{"compound": "GST-124 (GeSb₂Te₄)", "space_group": "#119", "system": "P = 0.5 GPa", "method": "DFT (LDA)", "atomic volume [Å³/atom]": 30.2}
{"compound": "TaWNbAsP₂", "space_group": "#8", "method": "DFT (LDA)", "atomic volume [Å³/atom]": 15.3}
{"compound": "phoenicochroite (CrPb₂O₅)", "system": "uniaxially strained by -0.8% along [100]", "method": "PET-MAD-S 1.6 (machine-learned potential)", "atomic volume [Å³/atom]": 16.2, "measured": "unstrained CrPb2O5 (C2/m): volume = 15.86 Å³/atom (diffraction)"}
{"compound": "ordered Hf₀.₇₅Zr₀.₂₅O₂", "space_group": "#111", "system": "biaxially strained by -1.5% in the (001) plane", "method": "DFT-PBE", "atomic volume [Å³/atom]": 11.2}
{"compound": "Nb₃RuCN₂", "space_group": "#107", "system": "P = 6 GPa", "method": "MACE-MPA-0 (machine-learned potential)", "atomic volume [Å³/atom]": 11.5}
{"compound": "Y₂Sc₃N₅", "space_group": "#12", "system": "uniaxially strained by +1.5% along [100]", "method": "PET-OMAD-S (machine-learned potential)", "atomic volume [Å³/atom]": 12.6}
{"compound": "ordered Ta₀.₅Nb₀.₅C", "space_group": "#12", "method": "MACE-MPA-0 (machine-learned potential)", "atomic volume [Å³/atom]": 11.3}
{"compound": "nickel diarsenide (NiAs₂)", "space_group": "#225", "system": "uniaxially strained by +0.5% along [110]", "method": "DFT-PBE", "atomic volume [Å³/atom]": 17.1, "measured": "unstrained NiAs2 (Pnnm): volume = 16.29 Å³/atom (diffraction)"}
{"compound": "AuSn₈Sb", "space_group": "#21", "system": "biaxially strained by -1.6% in the (001) plane", "method": "PET-OMAD-S (machine-learned potential)", "atomic volume [Å³/atom]": 26.3}
{"compound": "ordered AlP₀.₇₅Sb₀.₂₅", "space_group": "#160", "system": "uniaxially strained by +2% along [0001]", "method": "GFN1-xTB (tight binding)", "atomic volume [Å³/atom]": 22.4}
{"compound": "Ca₃CTe", "space_group": "#221", "system": "uniaxially strained by -1.5% along [001]", "method": "DFT-PBEsol", "atomic volume [Å³/atom]": 24.1}
{"compound": "SnTiSe₃Te", "space_group": "#11", "method": "rev-vdW-DF2", "atomic volume [Å³/atom]": 25.6}
{"compound": "ordered Zr₀.₅Ti₀.₅O₂", "space_group": "#18", "system": "biaxially strained by -1% in the (010) plane", "method": "DFT-PBE", "atomic volume [Å³/atom]": 11.5}
{"compound": "Ti2Nb2CoRu3", "space_group": "Fmmm", "method": "DFT-PBEsol", "remark": "doubtful", "atomic volume [Å³/atom]": 14.5}
{"compound": "ordered Ge₀.₅Si₀.₅O₂", "space_group": "#65", "system": "biaxially strained by -1% in the (100) plane", "method": "PET-MAD-S 1.6+D3(BJ) (machine-learned potential)", "atomic volume [Å³/atom]": 8.3}
{"compound": "defect pyrochlore CsW₂O₆", "system": "biaxially strained by -3% in the (001) plane", "method": "DFT-PBEsol", "atomic volume [Å³/atom]": 14.8}
{"compound": "SnGeF8", "space_group": "C2/m", "system": "-1% uniaxial strain along [010]", "method": "PBE+D3(BJ)", "atomic volume [Å³/atom]": 13.2}
{"compound": "Ga₂AlN₃", "space_group": "#36", "method": "DFT-PBEsol", "atomic volume [Å³/atom]": 11.1}
{"compound": "SrCaHf₂O₆", "space_group": "#25", "method": "SevenNet-0 (machine-learned potential)", "atomic volume [Å³/atom]": 14.1}
{"compound": "Sc4Al3N7", "space_group": "R3m", "method": "DFT-r2SCAN", "atomic volume [Å³/atom]": 10.1}
{"compound": "La₂FeAlO₆", "space_group": "#87", "system": "biaxially strained by -3% in the (110) plane", "method": "MACE-MPA-0 (machine-learned potential)", "atomic volume [Å³/atom]": 11.4}
{"compound": "Sc₃Ga₂Al₃N₈", "space_group": "#156", "method": "DFT-PBEsol", "atomic volume [Å³/atom]": 12.1}
{"compound": "ordered Ge₀.₇₅Sn₀.₂₅", "space_group": "#115", "system": "uniaxially strained by -2.4% along [110]", "method": "PET-OMAD-S (machine-learned potential)", "atomic volume [Å³/atom]": 25.4}
{"compound": "ordered NbAs₀.₂₅P₀.₇₅", "space_group": "#5", "system": "biaxially strained by +2% in the (010) plane", "method": "DFT-PBEsol", "atomic volume [Å³/atom]": 16.3}